{"compound": "orthorhombic AgTlTe", "space_group": "Pnma", "system": "+1.6% biaxial strain in the (001) plane", "method": "DFT-PBE", "d_max from Ag to its first coordination shell [Å]": 3.564, "strain perpendicular to the (001) plane [%]": -2.245}
{"compound": "Zr2Co2AsSb", "space_group": "R3m", "method": "DFT-PBEsol", "atomic volume [Å³/atom]": 17}
{"compound": "cubic Cu2O (cuprous oxide)", "space_group": "Pn-3m", "method": "DFT-r2SCAN", "arithmetic mean of the Voigt and Reuss shear moduli [GPa]": 7.34, "VRH-averaged elastic modulus E [GPa]": 21.61, "C11 [GPa]": 139.0, "C12 [GPa]": 121.4, "C44 [GPa]": 6.48, "experiment": "shear modulus 10.35 GPa (cuprite), Young's modulus 30.12 GPa, C11 126.1 GPa (cuprite, 293 K), C12 100.3 GPa (pulse-echo), C44 13.6 GPa (cuprite, 293 K)"}
{"compound": "trigonal InAlP2", "space_group": "P3m1", "system": "+1% biaxial strain in the (11-20) plane", "method": "GW (G0W0@PBE)", "calculated direct gap E_g,dir [eV]": 2.182, "experiment": "Al0.5In0.5P (alloy, F-43m): smallest direct gap 2.69 eV (film, 5 K)"}
{"compound": "monoclinic MgCdCl2Br2", "space_group": "Cm", "method": "PET-OMat-S+D3(BJ) (machine-learned potential)", "enthalpy of formation [eV per atom]": -1.6}
{"compound": "rhombohedral Li4AgCl5", "space_group": "R-3m", "method": "DFT (LDA)", "atomic volume [Å³/atom]": 16}
{"compound": "tetragonal TiCo", "space_group": "P4/nmm", "method": "DFT-PBE", "atomic volume [Å³/atom]": 14}
{"compound": "rhombohedral CeC3O6H3", "space_group": "R3m", "method": "DFT-PBEsol", "calculated band-gap energy [eV]": 0.0}